Within r²SCAN, trigonal Zr3WMo2N6 (P3m1, #156) (under 5 GPa pressure) is found to have a density of states within about 0.4 eV of the Fermi level of 0.416 states/eV per atom. monoclinic Pt3Ir5Si8 (Cm, #8) (in the Pt3Ni5Si8 lattice) was studied in r²SCAN, where its density of states within about 0.4 eV of the Fermi level equals 0.184 states/eV per atom. Within r2SCAN+rVV10, orthorhombic Ni4GeSi (Pmc21, #26) is found to have a density of states within about 0.4 eV of the Fermi level of 0.413 states/eV per atom. delta-MoN (P63mc) (+1% uniaxial strain along [0001]) was studied in PBE, where its density of states within about 0.4 eV of the Fermi level equals 0.421 states/eV per atom and its uniaxial stress, positive in tension equals 5.934 GPa. monoclinic FeZnSSe (Cm, #8) (biaxial ε∥ = +0.8%, (001) plane) was studied in vdW-DF-cx (remark: doubtful), where its density of states within about 0.4 eV of the Fermi level equals 0.719 states/eV per atom. orthorhombic MoFeIr2B2 (Pmn21, #31) (biaxial ε∥ = +2%, (010) plane) was studied in RPBE, where its density of states within about 0.4 eV of the Fermi level equals 0.596 states/eV per atom, its spin polarisation near the Fermi level equals -9.44 % and its largest spin moment on one atom equals 2.375 μB. Within r²SCAN, trigonal Pt2SSe3 (P-3m1, #164) (P-3m1 ordered phase, 12% dissimilar pairs) is found to have a density of states within about 0.4 eV of the Fermi level of 0.183 states/eV per atom. trigonal Ag2CuIn (P3m1, #156) (under 2 GPa pressure) was studied in LDA, where its density of states within about 0.4 eV of the Fermi level equals 0.303 states/eV per atom. Within r²SCAN, tetragonal NaGe5 (P-421m, #113) (ε_[110] = -1%, uniaxial) is found to have a density of states within about 0.4 eV of the Fermi level of 0.177 states/eV per atom and a uniaxial stress, positive in tension of -1.425 GPa. monoclinic ZrTi5N6 (C2/m, #12) (ε_[100] = +2.4%, uniaxial) was studied in PBE, where its density of states within about 0.4 eV of the Fermi level equals 0.426 states/eV per atom, its energy relative to the unstrained cell equals 6.947 meV/atom and its uniaxial stress, positive in tension equals 9.252 GPa. Within PBE, trigonal HfTaCN (P3m1, #156) (P3m1 ordered phase, 25% dissimilar pairs) is found to have a density of states within about 0.4 eV of the Fermi level of 0.595 states/eV per atom. LaRu3GeSi (P-6c2) was studied in PBEsol, where its density of states within about 0.4 eV of the Fermi level equals 0.804 states/eV per atom. Within LDA, monoclinic HfV3O8 (P2/m, #10) is found to have a density of states within about 0.4 eV of the Fermi level of 0.513 states/eV per atom, a spin polarisation near the Fermi level of 86.20 % and a largest spin moment on one atom of 1.125 μB. Within PBEsol, Ta3Ru8Al (R3m) is found to have a density of states within about 0.4 eV of the Fermi level of 1.079 states/eV per atom. trigonal Ta3NbS7Se (P3m1, #156) was studied in r2SCAN+SOC (remark: doubtful), where its density of states within about 0.4 eV of the Fermi level equals 0.613 states/eV per atom. Within PBEsol, orthorhombic MnCu7Sb4 (Amm2, #38) is found to have a density of states within about 0.4 eV of the Fermi level of 0.404 states/eV per atom, a spin polarisation near the Fermi level of -15.97 % and a largest spin moment on one atom of 3.042 μB. BaHfIr6Si4 (P6/mmm) was studied in PBE (remark: doubtful), where its density of states within about 0.4 eV of the Fermi level equals 0.356 states/eV per atom. Within PBE, monoclinic Mo2SiGe3 (Pm, #6) is found to have a density of states within about 0.4 eV of the Fermi level of 0.141 states/eV per atom. orthorhombic V2HfMoO8 (Cmmm, #65) was studied in PBEsol, where its density of states within about 0.4 eV of the Fermi level equals 0.498 states/eV per atom, its spin polarisation near the Fermi level equals 75.28 % and its largest spin moment on one atom equals 1.319 μB. Within PBE, FeTeS (P21/c) (+2% uniaxial strain along [010], other dimensions held) (remark: doubtful) is found to have a density of states within about 0.4 eV of the Fermi level of 0.577 states/eV per atom. monoclinic WPt6Al6 (Cm, #8) (biaxial ε∥ = -3%, (001) plane) was studied in AM05, where its density of states within about 0.4 eV of the Fermi level equals 0.437 states/eV per atom. Within PBE, orthorhombic Ba8Bi2AsP (Amm2, #38) is found to have a density of states within about 0.4 eV of the Fermi level of 0.607 states/eV per atom. Experimentally, GeFe2O4 (Fd-3m) has an ordered moment of 3 μB (for Fe, give or take 0.1, in a non-coplanar order with six propagation vectors, by neutron diffraction, on a single crystal). Within revPBE, cubic GeFe2O4 (Fd-3m, #227) (under 3 GPa pressure) is found to have a density of states within about 0.4 eV of the Fermi level of 0.476 states/eV per atom, a spin polarisation near the Fermi level of -99.13 % and a largest spin moment on one atom of 3.583 μB. Measurements on CuCr2Se4 (Fd-3m) find an ordered moment of 2.64 μB (for Cr, by polarised neutron diffraction, on a single crystal). Within PBEsol, spinel CuCr2Se4 is found to have a density of states within about 0.4 eV of the Fermi level of 0.333 states/eV per atom, a spin polarisation near the Fermi level of 65.74 % and a largest spin moment on one atom of 2.760 μB.